Computed values

- tetragonal Mn₂Ir₃Ni₃ in P4mm: r2SCAN V/N 13 Å^3/atom
- Ta5V2C6Si in R3m, +1% biaxial strain in the (0001) plane: PBEsol V/N 11 Å^3/atom
- MnIn2TiO6 in P-6m2, -3% uniaxial strain along [11-20]: MACE-MPA-0 (machine-learned potential) V/N 13 Å^3/atom
- trigonal Hf₄Mo₂BN in P-3m1: PET-OMAD-S (machine-learned potential) V/N 16 Å^3/atom
- orthorhombic InCuO in Aem2, -3% uniaxial deformation along [100]: SevenNet-0 (machine-learned potential) V/N 17 Å^3/atom
- cubic Sr₂AlBiO₆ in Fm-3m: r2SCAN V/N 13 Å^3/atom
- Cs3Cu2FeF9 in P4/mmm: PBE+U V/N 17 Å^3/atom
- hexagonal germanium(IV) oxide: rigid-ion Morse (force field) V/N 17 Å^3/atom; vs observed: volume = 13.53 Å³/atom (diffraction)